When a (11$\bar{2}$0)-oriented surface of trigonal ordered Ga$_{0.5}$Al$_{0.5}$As in P3m1 (8.0 Å film) is calculated with HSE06@PBE, the CBM depth below vacuum is 3.66 eV.
We ran GGA-PBEsol on tetragonal Pb$_{3}$Se$_{2}$Te in I4/mmm and found that its enthalpy of formation is -0.46 eV per atom.
We ran GGA-PBE on a (110)-oriented surface of orthorhombic ordered Sn$_{0.5}$Si$_{0.25}$Ge$_{0.25}$ in Imm2 (4.1 Å film, hydrogen-capped) and found that its CBM depth below vacuum is 3.40 eV.
We ran GGA-PBE on a (010)-oriented surface of orthorhombic Al$_{4}$NbTi in Amm2 (5.9 Å film) and found that its E$_{surf}$ is 1.91 J/m2.
When a neutral Li vacancy in LiBiF6 in R-3 (32-atom cell) is calculated with GGA-PBE, the total magnetization of the cell is 1 μ_B and the largest on-site spin moment is 0.093 μ_B.
When a $\mathrm{S_{Se}}$[0] center (site 1 of 2) in monoclinic selenium monosulfide in C2 (24-atom cell, S-rich) is calculated with PET-MAD-S 1.6 (machine-learned potential) (remark: doubtful: it relaxed to a cell whose proportions differ from the given one's by over 8%), the formation energy is -0.01 eV.
When a neutral Se-on-S antisite in Pb2SSe in R-3m (28-atom cell, from the pure elements) is calculated with DFT-LDA (remark: doubtful: it includes the strain energy of another functional's geometry), the formation energy is 0.25 eV.
We ran GGA-PBEsol on hexagonal Pb$_{3}$Hg$_{2}$CdNi$_{6}$ in P$\bar{6}$m2 (remark: doubtful: it includes the strain energy of another functional's geometry) and found that its ΔH$_{mix}$ relative to Ni$_{2}$CdPb (P$\bar{6}$m2) and Ni$_{2}$HgPb (P$\bar{6}$m2) is -1.570 meV per atom.
We ran GGA-PBEsol on rock-salt NaBr in Fm-3m and found that its total (electronic + ionic) dielectric constant is 6.5. In the lab, NaBr (Fm-3m) shows a static permittivity of 6.27 (298 K).
When Li2La2Ge3 in Cmcm is calculated with PET-MAD-S 1.6 (machine-learned potential), the mean atomic volume is 21.8 Å³ per atom. As measured, it has a volume of 21.55 Å³/atom (200 K, diffraction).
We ran vdW-DF-C09 on a (110)-oriented surface of alpha-molybdenum disilicide in I4/mmm (6.8 Å film) and found that its N(E$_{F}$) is 0.570 states/eV per atom.
We ran RPBE on Li2NaPb in Fm-3m (remark: doubtful) and found that its mean density of states in a window of roughly ±0.4 eV centred on E$_{F}$ is 0.398 states/eV per atom.